Computed values

[HSE06+D3] methane in I-43m, #217, at 1 GPa (remark: doubtful: two programs disagree under rVV10): volume = 8.0 Å³ per atom
[PET-OMAD-S (machine-learned potential)] hexagonal lanthanum sesquioxide, uniaxial [11-20] strain of -1.5% (remark: doubtful: it relaxed to a cell whose proportions differ from the given one's by over 8%): volume = 15.8 Å³ per atom [experiment: unstrained La2O3 (Ia-3): volume = 18.62 Å³/atom (diffraction)]
[PBEsol] Al5CoY in P4/mmm, #123, uniaxial [100] strain of +2%: volume = 17.1 Å³ per atom
[PET-MAD-S 1.6 (machine-learned potential)] perovskite AlTi3C, (001) biaxial strain, ε = +2.4%: volume = 15.0 Å³ per atom
[mBEEF] NiIrV in P6_3/mmc, #194: volume = 12.2 Å³ per atom
[PET-MAD-S 1.6 (machine-learned potential)] Al2AuCuS4 in I-4, #82: volume = 19.6 Å³ per atom
[PBEsol] silver aluminum ditelluride in Pmn2_1, #31, (100) biaxial strain, ε = +0.8%: volume = 30.4 Å³ per atom [experiment: unstrained AgAlTe2 (I-42d): volume = 29.31 Å³/atom (diffraction)]
[r2SCAN] GeHf3C3Sn in Amm2, #38: volume = 18.5 Å³ per atom
[mBEEF] CuLaGe in P-6m2, #187: volume = 21.8 Å³ per atom
[PET-MAD-S 1.6+D3(BJ) (machine-learned potential)] In6AsP3Sb2 in P1, #1: volume = 28.5 Å³ per atom
[PET-OMat-S (machine-learned potential)] GaRh2Li in Fm-3m, #225: volume = 13.2 Å³ per atom
[Stillinger-Weber (force field)] ordered Cd0.2Hg0.8Te in I-4, #82: volume = 33.8 Å³ per atom